Simulation summary

Formula, Space group, Theory, Volume [Å³/atom], experiment
monoclinic AsS2, C2, DFT-r2SCAN, 25.4, -
Tl2AlF5, P4/mmm, DFT-r2SCAN, 18.2, Tl2AlF5 (Cmcm): volume 19.32 Å³/atom (diffraction)
n = 3 Ruddlesden-Popper Ca4Ti3O10, -, r2SCAN+U+rVV10, 11.6, -
trigonal CoPtAsO6, P-31c, r2SCAN+U, 10.3, -
tetragonal NaCoAs, P4/nmm, DFT (LDA), 16.2, -
tetragonal MgBeSn2P4, I-4, DFT-HSE06, 22.2, -
CuGe2As3, Cc, vdW-DF-cx, 22.0, -
CoSn-type NiIn, -, DFT-r2SCAN, 17.0, -
orthorhombic CuGaTeSe, Pmm2, DFT-r2SCAN, 24.5, -
monoclinic Sc2Ti2O7, C2/m, r2SCAN+rVV10, 13.0, -
ZnBeO2, I-42d, DFT-r2SCAN, 9.0, -
tetragonal CaPdAl3, I4mm, DFT-r2SCAN, 19.6, -
hexagonal Lu5In3, P6_3/mcm, DFT-r2SCAN, 27.1, -
cubic ZrFe4Al, F-43m, DFT-r2SCAN, 13.6, -
monoclinic Sr2SiS4, P2_1/m, r2SCAN+rVV10, 24.1, -
monoclinic YIn3N4, Cm, DFT-r2SCAN, 16.2, -
cubic Pb2MgTeO6, -, DFT-r2SCAN, 12.7, volume 12.79 Å³/atom (diffraction)
triclinic Bi4O7, P-1, r2SCAN+rVV10, 15.4, volume 15.47 Å³/atom (diffraction)
filled beta-Mn-type Mo3Pt2N, -, DFT-r2SCAN, 13.4, -
rhombohedral PbBi6O12, R-3, r2SCAN+rVV10, 15.3, -
AuSi, Cmcm, DFT-PBEsol, 21.7, -
monoclinic NbAs3O8, Pc, r2SCAN+rVV10, 11.9, -
D022 HfAl3, I4/mmm, DFT-r2SCAN, 17.0, -
trigonal InSiSe3, P-31m, r2SCAN+rVV10, 25.0, -
trigonal MoSeS, P-3m1, HSE06+D3, 17.9, -
Ga2S5, C2/m, rev-vdW-DF2, 21.4, -
hexagonal Ti6CSe2, P-62m, DFT-r2SCAN, 14.3, -
tetragonal TlLaTiO4, P4/nmm, r2SCAN+rVV10, 14.9, -
cubic HfNi5, F-43m, DFT-r2SCAN, 12.1, -
huntite-type TbGa3(BO3)4, -, DFT-r2SCAN, 9.6, -
Ni3Pb2S2, R-3m, DFT-r2SCAN, 17.9, volume 17.51 Å³/atom (diffraction)
orthorhombic FeCoB, Fmmm, DFT-r2SCAN, 8.8, -